First-principles data

Cu3AgIr (space group Cm), +2.4% biaxial strain in the (001) plane / PET-OMAD-S (machine-learned potential) / minimum optical phonon frequency ω_min at the Γ point (imaginary modes negative): 54.77 1/cm
LiKF2 (space group R-3m) / r²SCAN (remark: doubtful: two programs disagree under PBEsol) / minimum optical phonon frequency ω_min at the Γ point (imaginary modes negative): -46.17 1/cm
B19 TiAu (space group Pmma) / LDA / mean atomic volume: 15.8 Å³ per atom [expt.: TiAu (Pm-3m): volume = 17.23 Å³/atom (diffraction)]
CuNiGe3O8 (space group Cm), -2.25% biaxial strain in the (100) plane, other dimensions held / r²SCAN (remark: doubtful: two programs disagree under PBEsol) / energy relative to the unstrained structure: 16.98 meV per atom
Zn2Cu2CdSe5 (space group R3m) / SevenNet-l3i5 (machine-learned potential) / shear modulus (VRH average): 12.63 GPa / VRH-averaged elastic modulus E: 35.22 GPa / c11: 77.35 GPa / c12: 46.20 GPa / c13: 40.64 GPa / c33: 87.82 GPa
SrGe2BrCl5 (space group Cm) / HSE / electron effective mass: 0.71 m0
PtMoTi2 (space group P4/mmm) / MACE-MPA-0 (machine-learned potential) / highest Γ-point phonon frequency of the simulation cell: 273.2 1/cm
Pb3S2BrCl (space group Cm) / PET-OMat-S (machine-learned potential) / minimum optical phonon frequency ω_min at the Γ point (imaginary modes negative): 33.38 1/cm
Sc2GeSb2Te7 (space group P-3m1) / HSE / theoretical band gap Eg: 0.65 eV
CdAgPdBa (space group R3m), on the lattice of BaPdAgIn / GGA-PBEsol / basal-plane ρλ: 14.13 10⁻¹⁶ Ω m² / ρλ along the c-axis: 28.39 10⁻¹⁶ Ω m²
chalcopyrite GaCuS2 (space group I-42d) / GGA-PBEsol / mean atomic volume: 18.3 Å³ per atom [expt.: volume = 18.72 Å³/atom (diffraction)]
AlGeO3 (space group P-31m) / MS-PBEl / mean atomic volume: 11.8 Å³ per atom
Al2YSc2N5 (space group R3m) / PET-OMat-S+D3(BJ) (machine-learned potential) / mean atomic volume: 10.6 Å³ per atom
Mo3AlNi2 (space group P3m1) / HSE / minimum optical phonon frequency ω_min at the Γ point (imaginary modes negative): -67.24 1/cm
Cu4W (space group I4/m) / r2SCAN+SOC / mean atomic volume: 12.4 Å³ per atom
CsRbBr2F2 (space group I4mm), at 3 GPa / GGA-PBEsol / static dielectric constant: 7.6
Zn2Cd3Se4Te (space group Cm), at 4 GPa / r²SCAN / minimum optical phonon frequency ω_min at the Γ point (imaginary modes negative): 30.40 1/cm
AgAl5 (space group P2/m) / PET-OMat-S (machine-learned potential) / minimum optical phonon frequency ω_min at the Γ point (imaginary modes negative): 77.22 1/cm
PbSnAu2Li2O4 (space group C2) / r²SCAN (remark: without LO-TO splitting) / highest phonon wavenumber at q = 0 (without LO–TO splitting): 626 1/cm
Al3BP3As (space group Pmm2), -0.5% biaxial strain in the (001) plane / PET-OMat-S (machine-learned potential) / average lattice thermal conductivity at 300 K: 30.55 W/mK / Tr(κL)/3 at 300 K with zero isotopic mass variance: 30.65 W/mK
ZrY2P3 (space group I4/mmm) / GGA-PBEsol / bulk modulus K: 108 GPa
Al2GaScN4 (space group P4mm) / M08-HX / theoretical band gap Eg: 4.70 eV
NaO2F2 (space group C2/m) / HSE / mean atomic volume: 13.0 Å³ per atom
NiGe (space group Pmmn) / PET-MAD-S 1.6 (machine-learned potential) / mean atomic volume: 13.0 Å³ per atom [expt.: NiGe (Pnma): volume = 13.40 Å³/atom (diffraction)]
VW3CN3 (space group Pmm2) / PET-OMat-S (machine-learned potential) / bulk modulus K: 359 GPa
Ga3PdSr2 (space group P-6m2) / MS-PBEl / heat of formation: -0.58 eV/atom
wurtzite-derived BeSiN2, at 5 GPa / PET-OMat-S (machine-learned potential) / mean atomic volume: 8.3 Å³ per atom [expt.: BeSiN2 (Pna21) at ambient pressure: volume = 8.36 Å³/atom (diffraction)]
AlFeRuHf (space group F-43m) / r2SCAN+SOC / net magnetic moment μ: 0.23 Bohr magnetons per atom
KGeH3 (space group R3m) / HSE / electron effective mass: 0.58 m0
CuPdLa2Ge2 (space group P-6m2), +2.4% uniaxial strain along [1-100], other dimensions held / SevenNet-0 (machine-learned potential) / minimum optical phonon frequency ω_min at the Γ point (imaginary modes negative): 41.66 1/cm
CdMg2BN3 (space group P6_3/mmc) / SevenNet-0 (machine-learned potential) / c44: 20.85 GPa / Poisson's ratio from the Hill-averaged bulk and shear moduli: 0.357 / polycrystalline longitudinal elastic wave velocity vl: 5.855 km/s / aggregate shear-wave velocity VS: 2.760 km/s / Debye temperature from elastic constants: 383.6 K
Sn2Ga2Mg4CaSr (space group Amm2) / PET-MAD-S 1.6 (machine-learned potential) (remark: without LO-TO splitting) / highest phonon wavenumber at q = 0 (without LO–TO splitting): 263 1/cm